{"compound": "BaLiS₃Sc", "space_group": "#63", "method": "r2SCAN shifted to the HSE06 gap", "refractive index at long wavelengths": 2.36, "electronic permittivity": 5.55, "refractive index at 589 nm": 2.50, "birefringence at long wavelengths": 0.077, "birefringence at 589 nm": 0.112, "onset of direct absorption at 1 per μm [eV]": 2.98}
{"compound": "BaO₁₂P₄Tl₂", "space_group": "#82", "method": "r2SCAN shifted to the HSE06 gap", "refractive index at long wavelengths": 1.70, "electronic permittivity": 2.88, "refractive index at 589 nm": 1.72, "birefringence at long wavelengths": 0.030, "birefringence at 589 nm": 0.034, "Abbe number": 44}
{"compound": "Br₁₂PtSc₇", "space_group": "#148", "method": "r2SCAN+rVV10 shifted to the HSE06 gap", "refractive index at long wavelengths": 2.58, "electronic permittivity": 6.66, "refractive index at 589 nm": 2.50, "birefringence at long wavelengths": 0.154, "birefringence at 589 nm": 1.534, "onset of direct absorption at 1 per μm [eV]": 1.29}
{"compound": "C₁₁H₁₂N₄", "space_group": "#2", "method": "r2SCAN+rVV10 shifted to the HSE06 gap", "refractive index at long wavelengths": 1.88, "electronic permittivity": 3.52, "refractive index at 589 nm": 1.99, "birefringence at long wavelengths": 0.641, "birefringence at 589 nm": 0.830, "Abbe number": 7.6}
{"compound": "B₆Be₄O₁₂Se", "space_group": "#217", "method": "r2SCAN shifted to the HSE06 gap", "refractive index at long wavelengths": 1.76, "electronic permittivity": 3.08, "refractive index at 589 nm": 1.77, "Abbe number": 73, "onset of direct absorption at 1 per μm [eV]": 8.51, "computed onset above band gap [eV]": 0.02}
{"compound": "FeIn₂SeTe₃", "space_group": "#1", "method": "r2SCAN+rVV10 shifted to the HSE06 gap", "refractive index at long wavelengths": 2.79, "electronic permittivity": 7.80, "refractive index at 589 nm": 3.11, "birefringence at long wavelengths": 0.095, "birefringence at 589 nm": 0.258, "onset of direct absorption at 1 per μm [eV]": 1.87}
{"compound": "BaBi₂Sr₂", "space_group": "#164", "method": "r2SCAN shifted to the HSE06 gap + spin-orbit coupling", "refractive index at long wavelengths": 3.00, "electronic permittivity": 9.00, "refractive index at 589 nm": 3.59, "birefringence at long wavelengths": 0.075, "birefringence at 589 nm": 0.596, "onset of direct absorption at 1 per μm [eV]": 1.27}
{"compound": "H₂TeTl₂", "space_group": "#166", "method": "r2SCAN shifted to the HSE06 gap + spin-orbit coupling", "refractive index at long wavelengths": 3.45, "electronic permittivity": 11.9, "refractive index at 589 nm": 3.74, "birefringence at long wavelengths": 0.027, "birefringence at 589 nm": 0.362, "onset of direct absorption at 1 per μm [eV]": 1.19}
{"compound": "Br₃ClLi₄", "space_group": "#31", "method": "r2SCAN shifted to the HSE06 gap", "refractive index at long wavelengths": 1.64, "electronic permittivity": 2.70, "refractive index at 589 nm": 1.67, "birefringence at long wavelengths": 0.006, "birefringence at 589 nm": 0.006, "Abbe number": 42}
{"compound": "AsO₄P", "space_group": "#62", "method": "r2SCAN+rVV10 shifted to the HSE06 gap", "refractive index at long wavelengths": 1.79, "electronic permittivity": 3.22, "refractive index at 589 nm": 1.82, "birefringence at long wavelengths": 0.053, "birefringence at 589 nm": 0.059, "Abbe number": 47}
{"compound": "OSSrZn", "space_group": "#19", "method": "r2SCAN shifted to the HSE06 gap", "refractive index at long wavelengths": 2.05, "electronic permittivity": 4.22, "refractive index at 589 nm": 2.12, "birefringence at long wavelengths": 0.091, "birefringence at 589 nm": 0.104, "Abbe number": 24}
{"compound": "CsF₆KPu", "space_group": "#163", "method": "r2SCAN shifted to the HSE06 gap", "refractive index at long wavelengths": 1.40, "electronic permittivity": 1.95, "refractive index at 589 nm": 1.41, "birefringence at long wavelengths": 0.027, "birefringence at 589 nm": 0.029, "Abbe number": 79}
{"compound": "Rb3KBe2F8", "space_group": "P-3m1", "method": "r2SCAN shifted to the HSE06 gap", "refractive index at long wavelengths": 1.39, "electronic permittivity": 1.94, "refractive index at 589 nm": 1.40, "birefringence at long wavelengths": 0.004, "birefringence at 589 nm": 0.004, "Abbe number": 120}
{"compound": "CuF₆Fr₂", "space_group": "#139", "method": "r2SCAN shifted to the HSE06 gap", "refractive index at long wavelengths": 1.65, "electronic permittivity": 2.73, "refractive index at 589 nm": 1.80, "birefringence at long wavelengths": 0.016, "birefringence at 589 nm": 0.062, "onset of direct absorption at 1 per μm [eV]": 2.10}
{"compound": "C9H25NOPbSi2", "space_group": "P-1", "method": "r2SCAN+rVV10 shifted to the HSE06 gap", "refractive index at long wavelengths": 1.64, "electronic permittivity": 2.68, "refractive index at 589 nm": 1.66, "birefringence at long wavelengths": 0.046, "birefringence at 589 nm": 0.052, "Abbe number": 36}
{"compound": "hexagonal KLiO₄S", "method": "r2SCAN shifted to the HSE06 gap", "refractive index at long wavelengths": 1.51, "electronic permittivity": 2.27, "refractive index at 589 nm": 1.51, "birefringence at long wavelengths": 0.000, "birefringence at 589 nm": 0.000, "Abbe number": 88, "observed": "refractive index 1.471 (powder, at 589 nm, in the basal plane, grain immersion in white light), size of the birefringence 0.0006 (II, at 546.1 nm)"}
{"compound": "C₆H₁₆N₂O₆P₂Pb", "space_group": "#15", "method": "r2SCAN+rVV10 shifted to the HSE06 gap", "refractive index at long wavelengths": 1.70, "electronic permittivity": 2.89, "refractive index at 589 nm": 1.72, "birefringence at long wavelengths": 0.036, "birefringence at 589 nm": 0.038, "Abbe number": 44}
{"compound": "Ag₂F₆GaTl", "space_group": "#148", "method": "r2SCAN shifted to the HSE06 gap", "refractive index at long wavelengths": 1.72, "electronic permittivity": 2.97, "refractive index at 589 nm": 1.76, "birefringence at long wavelengths": 0.030, "birefringence at 589 nm": 0.039, "Abbe number": 29}
{"compound": "C₈H₃ClO₃", "space_group": "#2", "method": "r2SCAN+rVV10 shifted to the HSE06 gap", "refractive index at long wavelengths": 1.82, "electronic permittivity": 3.33, "refractive index at 589 nm": 1.89, "birefringence at long wavelengths": 0.380, "birefringence at 589 nm": 0.439, "Abbe number": 15}
{"compound": "PdSeBr2", "space_group": "P-1", "method": "r2SCAN+rVV10 shifted to the HSE06 gap", "refractive index at long wavelengths": 2.96, "electronic permittivity": 8.73, "refractive index at 589 nm": 4.01, "birefringence at long wavelengths": 0.559, "birefringence at 589 nm": 0.961, "onset of direct absorption at 1 per μm [eV]": 1.99}
{"compound": "Rb2Ag2TiSe4", "space_group": "C222", "method": "r2SCAN+rVV10 shifted to the HSE06 gap", "refractive index at long wavelengths": 2.34, "electronic permittivity": 5.49, "refractive index at 589 nm": 2.57, "birefringence at long wavelengths": 0.032, "birefringence at 589 nm": 0.037, "onset of direct absorption at 1 per μm [eV]": 2.62}
{"compound": "BiIn₂IrO₈", "space_group": "#65", "method": "r2SCAN shifted to the HSE06 gap", "refractive index at long wavelengths": 2.53, "electronic permittivity": 6.42, "refractive index at 589 nm": 2.98, "birefringence at long wavelengths": 0.578, "birefringence at 589 nm": 0.900, "onset of direct absorption at 1 per μm [eV]": 2.30}
{"compound": "Cs₂Mg₂Po₃", "space_group": "#12", "method": "r2SCAN+rVV10 shifted to the HSE06 gap", "refractive index at long wavelengths": 2.32, "electronic permittivity": 5.39, "refractive index at 589 nm": 2.56, "birefringence at long wavelengths": 0.026, "birefringence at 589 nm": 0.085, "onset of direct absorption at 1 per μm [eV]": 2.30}
{"compound": "Li₅S₅U", "space_group": "#12", "method": "r2SCAN shifted to the HSE06 gap", "refractive index at long wavelengths": 2.22, "electronic permittivity": 4.95, "refractive index at 589 nm": 2.37, "birefringence at long wavelengths": 0.035, "birefringence at 589 nm": 0.050, "onset of direct absorption at 1 per μm [eV]": 3.10}